| crystal | space group | case | method | volume [Å3/atom] | experimental value |
|---|---|---|---|---|---|
| HgCdSTe | R3m | - | MACE-MPA-0 (machine-learned potential) | 32 | - |
| PbSi$_2$Ge$_3$ | Imm2 | - | r2SCAN+rVV10 | 24 | - |
| MgTiO$_3$ perovskite | Pnma | - | PBEsol | 10 | MgTiO3 (R-3): volume = 10.25 Å³/atom (diffraction) |
| Mo2ZrCN2 | I4/mmm | - | r2SCAN+SOC | 11 | - |
| hafnium carbide Hf$_2$C | P$\bar{3}$m1 | - | optB88-vdW | 16 | - |
| Sr$_2$SiAl$_7$ | P$\bar{4}$m2 | - | LDA | 21 | - |
| Ga$_2$SeTe$_2$ | Imm2 | 8 GPa | PBEsol | 24 | - |
| lithium titanium oxide Li$_2$TiO$_3$ | Cmmm | - | SCAN+rVV10 | 9 | Li2TiO3 (C2/c): volume = 8.86 Å³/atom (diffraction) |
| B$_4$PN$_3$ | Imm2 | - | GFN1-xTB (tight binding) | 11 | - |
| Zn3TeO2 | Cmc21 | - | PBEsol | 16 | - |
| Sc-Pt-Au compound ScPtAu | I4mm | - | PET-OMat-S (machine-learned potential) | 18 | - |
| LaScCu₂ | Fm-3m | - | vdW-DF3-opt1 | 20 | - |